Computed values

Task: estimate the DFT-PBEsol result for tetragonal Fe2NO5 in #141.
Answer: net magnetic moment μ 0.00 μB per atom

Task: estimate the DFT-PBE result for orthorhombic Pb2HfSnO6 in #25 ((001) biaxial strain, ε = +3.6%).
Answer: calculated lowest direct bandgap 1.547 eV

Q: What does PET-OMAD-S (machine-learned potential) give for cubic TaWC2 in #227?
A: The ΔHf is -0.25 eV/atom.

Q: What does DFT (LDA) give for trigonal AuPdSn2 in #164?
A: The DOS within ~0.2 eV of EF is 0.398 states/eV per atom and the average vF is 8.706 10⁵ m/s.

Task: estimate the GFN1-xTB (tight binding) result for trigonal HfSi5C6 in #156.
Answer: average electron effective mass 4.20 m_e

In experiments on unstrained C (diamond, Fd-3m), the highest zone-centre phonon is 1332 cm⁻¹ (single crystal, Raman).
Q: What does PBE+D3(BJ) give for diamond (carbon) ((001) biaxial strain, ε = -2%) (remark: without LO-TO splitting)?
A: The top zone-centre optical mode is 1357 cm^-1.

Task: estimate the DFT-PBE result for cubic RuPbGeTaO6 in #216.
Answer: density 8.582 g cm⁻³, avg. NN distance rNN 2.160 Å, unit-cell parameter a 7.985 Å and average distance from the Ru site to its 6 nearest neighbors 2.000 Å

In experiments on unstrained GaSe (P63/mmc), the volume is 24.13 Å³/atom (diffraction).
Task: estimate the PBE+D3(BJ) result for 2H β-gallium(II) selenide ((0001) biaxial strain, ε = -1%).
Answer: average volume per atom 24.2 Å³ per atom